Computed values

Q: What does HSE06@PBE give for neutral oxygen in an interstitial position (O_i) in GaAl5N6 [P3m1] (48 atoms/cell)?
A: The calculated maximum gap around the Fermi energy is 4.894 eV and the calculated ε(lowest unoccupied) − ε(highest occupied) is 4.894 eV.

Task: estimate the B3LYP result for a neutral oxygen vacancy (V_O) (site 3 of 4) in sodium orthostannate (Na4SnO4) [P-1] (36 atoms/cell).
Answer: calculated maximum gap around the Fermi energy 2.713 eV and calculated ε(lowest unoccupied) − ε(highest occupied) 2.713 eV

Q: What does HSE06@PBE give for a neutral chlorine vacancy (V_Cl) in matlockite-type BaFCl [P4/nmm] (24 atoms/cell)?
A: The calculated maximum gap around the Fermi energy is 5.200 eV, the calculated ε(lowest unoccupied) − ε(highest occupied) is 1.096 eV, the net spin magnetisation per cell is 1 μB and the maximum spin magnetic moment on a single atom is 0.016 μB.

Task: estimate the PBEsol result for Bi substituting for Hg in Mg2HgSeTe2 [I-4m2] (1 in 5).
Answer: calculated maximum gap around the Fermi energy 1.074 eV and calculated ε(lowest unoccupied) − ε(highest occupied) 0.000 eV

Q: What does HSE03 give for ordered MoS0.25Se1.75 [Pm]?
A: The calculated maximum gap around the Fermi energy is 1.151 eV and the calculated ε(lowest unoccupied) − ε(highest occupied) is 1.151 eV.

Task: estimate the HSE06@PBE result for a neutral sulfur vacancy (V_S) (site 6 of 6) in CdZn2S3 [P3m1] (36 atoms/cell).
Answer: calculated maximum gap around the Fermi energy 2.147 eV and calculated ε(lowest unoccupied) − ε(highest occupied) 2.147 eV

Q: What does HSE03 give for neutral antisite sulfur on the selenium sublattice (S_Se) (site 2 of 2) in ordered CdS0.2Se0.8 [Imm2] (30 atoms/cell)?
A: The calculated maximum gap around the Fermi energy is 1.406 eV and the calculated ε(lowest unoccupied) − ε(highest occupied) is 1.406 eV.

Q: What does HSE06@PBE give for lutetium pyrosilicate (Lu2Si2O7) [C2/m]?
A: The calculated maximum gap around the Fermi energy is 6.622 eV and the calculated ε(lowest unoccupied) − ε(highest occupied) is 6.622 eV.
When it is measured, the optical gap is 7.15 eV (10 K, exciton peak in synchrotron VUV luminescence excitation).

Task: estimate the PBEsol result for lithium tantalate (LiTaO3) [Cmcm].
Answer: calculated maximum gap around the Fermi energy 3.645 eV and calculated ε(lowest unoccupied) − ε(highest occupied) 3.645 eV
When LiTaO3 (R3c) is measured, the optical gap is 4.64 eV (single crystal, optical absorption).

Q: What does HSE06@PBE give for a neutral molybdenum vacancy (V_Mo) (site 1 of 3) in WMo3S2Se6 [Cm] (24 atoms/cell)?
A: The calculated maximum gap around the Fermi energy is 0.306 eV and the calculated ε(lowest unoccupied) − ε(highest occupied) is 0.306 eV.

Task: estimate the LDA result for Si12CN15 [Pm].
Answer: calculated maximum gap around the Fermi energy 3.124 eV and calculated ε(lowest unoccupied) − ε(highest occupied) 0.166 eV

Q: What does HSE06@PBE give for Zr3Ge3N8 [R3]?
A: The calculated maximum gap around the Fermi energy is 3.413 eV and the calculated ε(lowest unoccupied) − ε(highest occupied) is 3.413 eV.

Task: estimate the PBE result for a neutral silicon vacancy (V_Si) in TiSi2O6 [C2] (36 atoms/cell).
Answer: calculated maximum gap around the Fermi energy 2.498 eV and calculated ε(lowest unoccupied) − ε(highest occupied) 0.362 eV

Q: What does HSE06@PBE give for a neutral Al vacancy in wurtzite AlN [P63mc] (36-atom cell)?
A: The calculated maximum gap around the Fermi energy is 3.190 eV, the calculated ε(lowest unoccupied) − ε(highest occupied) is 0.851 eV, the net spin magnetisation per cell is 3 μB and the maximum spin magnetic moment on a single atom is 0.221 μB.
In the lab, undoped AlN (wurtzite, P63mc) shows a band gap of 6.2 eV (298 K).

Q: What does PBE0+D3(BJ) give for As substituting for Se in InGa3SeS3 [P3m1] (1 in 4) (remark: doubtful)?
A: The calculated maximum gap around the Fermi energy is 1.398 eV, the net spin magnetisation per cell is 0.500 μB and the maximum spin magnetic moment on a single atom is 0.118 μB.

Task: estimate the PBE result for Ba2HfZrO6 [P4/mmm].
Answer: calculated maximum gap around the Fermi energy 3.284 eV and calculated ε(lowest unoccupied) − ε(highest occupied) 3.284 eV